DFT results

PdCaF6 in #225, +3% equibiaxial strain in (111); PBEsol; atomic volume: 17.8 Å^3/atom [measured: unstrained PdCaF6 (R-3): volume 14.18 Å³/atom (diffraction)]
Hg4SeTe3 in #6, with the lattice vectors of Cd4SeTe3; r2SCAN; ⟨dNN⟩: 2.749 Å; Hg-site bond length averaged over the 4 nearest neighbours: 2.796 Å
Cu2ZnHfS4 in I-42m; HSE06 (remark: without LO-TO splitting); highest Γ-point phonon frequency: 373 1/cm
In2MgCaI6 in #6; rVV10; atomic volume: 39.3 Å^3/atom
AuSb in #11; PBEsol; Sb-site bond length averaged over the 6 nearest neighbours: 2.884 Å
SnAgHf4N2 in #187; PBEsol; E_form: -1.06 eV/atom
Y2PtGa in Amm2; r2SCAN; calculated band-gap energy: 0.00 eV
BaZn2Al2 in P4/mmm; r2SCAN; intrinsic resistivity at 300 K: 23.7 μΩ·cm
Al3InSb2As2 in #156; PBEsol; E_form: -0.18 eV/atom
Mo3WS6Te2 in #156; optB86b-vdW (remark: doubtful: it includes the strain energy of another functional's geometry); E_form: -0.77 eV/atom
ZnCuIr2 in #99, -1.5% [100] uniaxial strain; LDA; atomic volume: 13.0 Å^3/atom
Lu2Ba2O5 in #123; MACE-MPA-0 (machine-learned potential) (remark: without LO-TO splitting); highest Γ-point phonon frequency: 691 1/cm
CuAgCoTi in #99, at 8 GPa; OFR2; atomic volume: 12.9 Å^3/atom
PbIrScMg in #216; PBEsol; lowest q = 0 optical phonon frequency ν_opt (minus sign if imaginary): 99.81 1/cm
Ruddlesden–Popper Ti2Sr3O7 in #139; r2SCAN; calculated band-gap energy: 2.35 eV [measured: band gap 3.2 eV (layered perovskite)]
Zn2SSe in #122; PET-OMat-S (machine-learned potential); atomic volume: 21.8 Å^3/atom
beta-Cu2HgI4 in I-42m, +1.5% uniaxial strain along [001]; PBEsol; atomic volume: 31.9 Å^3/atom [measured: unstrained Cu2HgI4 (I-42m): volume 32.45 Å³/atom (diffraction)]
chalcopyrite copper aluminum telluride, -2.4% equibiaxial strain in (001); WC; calculated band-gap energy: 1.17 eV [measured: unstrained CuAlTe2 (I-42d): band gap 2.06 eV]
ZnSc2O in R3m, on the lattice of MgSc2O; r2SCAN; near-Fermi-level density of states (DOS, window half-width ≈ 0.2 eV): 0.807 states/eV per atom; Fermi-surface average of vF: 2.543 10⁵ m/s
ZrTa3O6 in R-3; PBEsol; bulk modulus B0: 146 GPa
Zn3PdY3Si2 in #189; PET-OMat-S (machine-learned potential); modulus of rigidity (Hill average): 49.07 GPa; Young's modulus (Voigt–Reuss–Hill average): 123.2 GPa; single-crystal elastic constant C11: 133.1 GPa; single-crystal elastic constant C12: 36.25 GPa; single-crystal elastic constant C13: 71.52 GPa; single-crystal elastic constant C33: 140.9 GPa
MoHfSi2C4 in #156; HSE06; E_form: 0.11 eV/atom
IrBa2O3 in #71; SevenNet-0 (machine-learned potential); atomic volume: 18.2 Å^3/atom
HgPb2O2Cl2 in #12; r2SCAN; static εr: 26.6
ferroelectric orthorhombic zirconium oxide, +3.6% shear deformation between [001] and [010]; r2SCAN; energy relative to the unstrained structure: 3.961 meV atom⁻¹; tangential stress: 3.083 GPa
InYAgNaI6 in #146; HSE06; cell parameter a: 7.923 Å; unit-cell edge length c: 22.43 Å; ρ_calc: 4.478 g cm⁻³; ⟨dNN⟩: 3.101 Å; minimum distance from I to its nearest neighbors: 3.038 Å; distance from iodine to the furthest atom in its first coordination sphere: 3.555 Å
CSe in Pnma, at 0.5 GPa; HSE06+D3; lowest q = 0 optical phonon frequency ν_opt (minus sign if imaginary): -29.71 1/cm
AlCuPtAg in #47; AM05; calculated band-gap energy: 0.00 eV
AgInSiS4 in I-4; PET-OMat-S (machine-learned potential) (remark: without LO-TO splitting); highest Γ-point phonon frequency: 485 1/cm
WC-type zirconium monotelluride; HSE06; near-Fermi-level density of states (DOS, window half-width ≈ 0.2 eV): 0.097 states/eV per atom
La2OTe2 in Ibam; r2SCAN; ρ_calc: 6.399 g cm⁻³; ⟨dNN⟩: 2.771 Å; cell parameter a: 6.900 Å; cell parameter along the b axis: 13.04 Å; unit-cell edge length c: 6.336 Å; avg. distance from Te to its 7 NNs: 3.365 Å
indium sulphide (In2S3) in #167, +1% equibiaxial strain in (10-10); WC; calculated band-gap energy: 0.15 eV [measured: unstrained In2S3 (I41/amd): band gap 2.12 eV (powder, optical characterisation)]